Calculated properties

Pb7SnS6Se2 (C2/m)
functional: CAM-B3LYP
theoretical minimum direct band gap: 3.005 eV

Cd3STe2 (Imm2)
functional: r²SCAN
theoretical minimum direct band gap: 0.975 eV

rhombohedral Mg3Y2O6 (R3m)
functional: evGW0@r2SCAN
theoretical minimum direct band gap: 4.137 eV

LaBi2O4Cl (P4/mmm)
functional: HSE
theoretical minimum direct band gap: 2.719 eV
directionally averaged hole effective mass (harmonic mean): 0.938 m_e
median photon energy of the optical transitions: 7.476 eV
experimental value: LaBi2O4Cl (P21/c): band gap 2.79 eV (powder, optical absorption edge)

trigonal Cd3PbSeTe3 (P3m1), keeping the Cd3HgSeTe3 lattice
functional: evGW0@r2SCAN
theoretical minimum direct band gap: 1.778 eV

cubic aluminium antimonide (AlSb) (Pa-3)
functional: LDA
remark: doubtful: the gap is so narrow that the bands may be crossed or inverted
theoretical minimum direct band gap: 0.061 eV
experimental value: AlSb (zincblende, F-43m): smallest direct gap 2.22 eV

triclinic ordered ZnSi0.75Ge0.25O3 (P-1), at 5 GPa
functional: HSE
theoretical minimum direct band gap: 5.537 eV

monoclinic Ag2HfSe3 (C2/m), at 2 GPa
functional: GGA-PBEsol
theoretical minimum direct band gap: 0.595 eV